Calculated properties

orthorhombic MoP2Zr in Imm2, No. 44 (uniaxially strained by +1.5% along [001]) was studied in DFT (PBEsol), where its cell volume per atom equals 16 Å³/atom.

When MgSiO3 (R-3) is measured, the volume is 8.75 Å³/atom (diffraction). Within DFT (PBEsol), akimotoite (magnesium metasilicate) is found to have a cell volume per atom of 9 Å³/atom.

Within DFT (PBE), TaTi2PdSi4 in Pmmm is found to have a cell volume per atom of 15 Å³/atom.

monoclinic CGe9 in Cm, No. 8 was studied in GFN1-xTB (tight binding), where its cell volume per atom equals 22 Å³/atom.

rhombohedral CoNi3Si4 in R3, No. 146 (uniaxially strained by -1% along [0001]) was studied in PET-MAD-S 1.6 (machine-learned potential), where its cell volume per atom equals 11 Å³/atom.

Within r²SCAN+D3(BJ), trigonal AsBi2ClY2 in P3m1, No. 156 is found to have a cell volume per atom of 30 Å³/atom.

tetragonal CO4Sn in P4/nbm, No. 125 was studied in DFT (PBE), where its cell volume per atom equals 9 Å³/atom.

tetragonal MnO2Pd in P4/mmm, No. 123 was studied in DFT (PBE), where its cell volume per atom equals 11 Å³/atom.

Within GFN1-xTB (tight binding), rhombohedral ordered In0.75Al0.25P in R3m, No. 160 (-2% biaxial strain parallel to (0001)) is found to have a cell volume per atom of 24 Å³/atom.

GaAlP2 in P-4m2 was studied in DFT (PBE), where its cell volume per atom equals 21 Å³/atom.

Within DFT (PBE), Li2Ca4AgCd in R-3m is found to have a cell volume per atom of 28 Å³/atom.

tetragonal BaGe3O9Sr2 in P4/mmm, No. 123 was studied in r2SCAN meta-GGA, where its cell volume per atom equals 11 Å³/atom.

orthorhombic ordered Ba0.5Sr0.5CuO2 in Amm2, No. 38 (uniaxially strained by +1.6% along [100]) was studied in DFT (PBE), where its cell volume per atom equals 16 Å³/atom.

Within DFT (PBEsol), tetragonal HfO6Pb2Sn in P4/mmm, No. 123 is found to have a cell volume per atom of 14 Å³/atom.

NiCu2Al in R-3m (+2.25% uniaxial strain along [0001]) was studied in TPSS, where its cell volume per atom equals 12 Å³/atom.

Within DFT (PBEsol), hexagonal BeF4NaRb in P6_3, No. 173 is found to have a cell volume per atom of 16 Å³/atom.

When unstrained Al2O3 (C2/m) is measured, the volume is 9.37 Å³/atom (diffraction). Within PET-OMAD-S (machine-learned potential), theta-aluminium oxide in C2/m, No. 12 (+1% biaxial strain parallel to (001)) is found to have a cell volume per atom of 10 Å³/atom.

cubic B3InP4 in P-43m, No. 215 was studied in GFN1-xTB (tight binding), where its cell volume per atom equals 16 Å³/atom.

KZn2Ga in F-43m was studied in rVV10, where its cell volume per atom equals 23 Å³/atom.

TaPbS2 in P63/mmc was studied in DFT (PBEsol), where its cell volume per atom equals 21 Å³/atom.

Within DFT (PBE), monoclinic ordered Cd0.5Zn0.5WO4 in P2, No. 3 (uniaxially strained by +0.8% along [001]) is found to have a cell volume per atom of 12 Å³/atom.

In experiments on unstrained BPO4 (I-4), the volume is 10.38 Å³/atom (diffraction). cristobalite-like boron orthophosphate (+0.75% biaxial strain parallel to (001)) was studied in DFT (PBEsol), where its cell volume per atom equals 11 Å³/atom.

Within SevenNet-0 (machine-learned potential), In3Br2I in P-6m2 is found to have a cell volume per atom of 39 Å³/atom.

ThZr2O6 in P-31m was studied in DFT (PBEsol), where its cell volume per atom equals 14 Å³/atom.

LuNi2Si2 in I4/mmm (-1% biaxial strain in the (001) plane) was studied in r2SCAN meta-GGA, where its cell volume per atom equals 14 Å³/atom.

Within PET-OMat-S (machine-learned potential), rhombohedral Li2S6SnW in R3, No. 146 is found to have a cell volume per atom of 22 Å³/atom.

monoclinic FeNiSi2 in P2_1, No. 4 (-3% biaxial strain parallel to (001)) was studied in DFT (PBE), where its cell volume per atom equals 11 Å³/atom.

hexagonal ordered Ta0.5Nb0.5N in P-6m2, No. 187 was studied in PET-OMAD-S (machine-learned potential), where its cell volume per atom equals 10 Å³/atom.

Experiment gives unstrained SiO2 (C2221) a volume of 15.08 Å³/atom (diffraction). orthorhombic tridymite (SiO2) in C2221 (+2% biaxial strain in the (100) plane) was studied in non-SCC DFTB (tight binding), where its cell volume per atom equals 15 Å³/atom.

trigonal ordered Ga1.5Al1.5NAs2 in P3m1, No. 156 was studied in MACE-MPA-0 (machine-learned potential), where its cell volume per atom equals 19 Å³/atom.

trigonal ordered Si0.5Ge0.5 in P3m1, No. 156 was studied in GFN1-xTB (tight binding), where its cell volume per atom equals 23 Å³/atom.

Within MACE-MPA-0+D3(BJ) (machine-learned potential), 1T-hafnium disulphide in P-3m1, No. 164 (-1% biaxial strain parallel to (0001)) is found to have a cell volume per atom of 21 Å³/atom.